Calculated properties

At the r²SCAN level, Ag1 La1 Li2 P2 (space group P3̄m1) shows a conduction-band effective mass of 0.23 m_0.
According to r²SCAN, Ba1 Cu2 Ni3 (space group P6/mmm) has a theoretical density of 7.976 g/cm^3, an avg. NN distance r_NN of 2.556 angstrom, a lattice constant a of 5.202 angstrom, a unit cell dimension c of 3.913 angstrom and an average Cu-site bond length (6 nearest neighbors) of 2.466 angstrom.
According to optB86b-vdW, Mo3 Nb4 Pt1 (space group Pmmm) (remark: doubtful: it includes the strain energy of another functional's geometry) has a formation energy per atom of -0.23 eV/atom.
Experiment gives BN (P63/mmc) an electron mobility of 50 cm²/(V s) (hexagonal) and a hole mobility of 20 cm²/(V s) (hexagonal (h-BN)). At the PBEsol on HSE06 bands with spin–orbit coupling level, h-BN (space group P6₃/mmc) (initial space group P63/mmc) shows an electron mobility averaged over all directions at room temperature of 52.24 cm²/(V s), a basal-plane electron mobility at room temperature of 74.40 cm²/(V s), a μ_n (∥ c, T = 300 K) of 7.912 cm²/(V s), a directionally averaged hole mobility at room temperature of 83.57 cm²/(V s), a hole mobility in the ab plane at room temperature of 113.7 cm²/(V s) and a 300 K hole mobility along the crystallographic c axis of 23.40 cm²/(V s).
At the PET-MAD-S 1.6+D3(BJ) (machine-learned potential) level, Cl3 I1 Pt1 (space group C2/m) ((001) in-plane biaxial strain of +2.4%, no out-of-plane cell relaxation) (remark: doubtful) shows a strain energy per atom of 6.515 meV/atom and a mean biaxial stress (tension positive) of 1.675 GPa.
At the r²SCAN level, Be1 Cu1 Ga1 S3 (space group Cm) shows a V/N of 17.1 Å³ per atom.
According to r²SCAN, HfZn5 (space group Cmmm) (remark: without LO-TO splitting) has an ω_max(Γ) of 200 cm⁻¹.
According to WC, Ba1 Cd2 O3 (space group P3̄m1) has a formation energy per atom of -1.48 eV/atom.
According to r2SCAN+rVV10, B3 N2 Sb1 (space group R32) has a theoretical density of 3.463 g/cm^3, an avg. NN distance r_NN of 1.588 angstrom, a lattice constant a of 4.390 angstrom, a unit cell dimension c of 31.40 angstrom and an average Sb-site bond length (3 nearest neighbors) of 2.272 angstrom.
According to PBEsol+U, SrCu3O4 (space group Cmmm) (-1.5% uniaxial strain along [010], other dimensions held) (remark: doubtful) has a maximum local spin moment of 0.582 μ_B.
According to r²SCAN, S5 Se2 Sn7 (space group R3̄m) has a V/N of 25.3 Å³ per atom.
According to mBEEF, Si2 Ta2 Ti1 Zr1 (space group Cm) (remark: doubtful: it includes the strain energy of another functional's geometry) has a formation energy per atom of -0.57 eV/atom.
According to PBEsol, Co1 Ir1 Rh2 (space group I4̄m2) has a net magnetic moment μ of 0.48 μB per atom.
In the lab, BaSi2 (orthorhombic, Pnma) shows a highest zone-centre phonon of 486 cm⁻¹ (film, Raman microscopy). At the LDA level, BaSi2 (space group P6/mmm) (remark: without LO-TO splitting) shows an ω_max(Γ) of 439 cm⁻¹.
At the HSE06 level, Co1 Mo1 (space group P4/mmm) (+2% isotropic strain within the (001) plane) shows a near-Fermi-level density of states (DOS, window half-width ≈ 0.2 eV) of 0.415 states/eV per atom, an average Fermi velocity of 8.248 10⁵ m/s, a strain energy per atom of 18.30 meV/atom and a mean biaxial stress (tension positive) of 11.48 GPa.
According to HSE06, BaMg (space group Cmcm) (remark: doubtful: it relaxed to a cell whose proportions differ from the given one's by over 8%) has a calculated band gap E_g of 0.00 eV.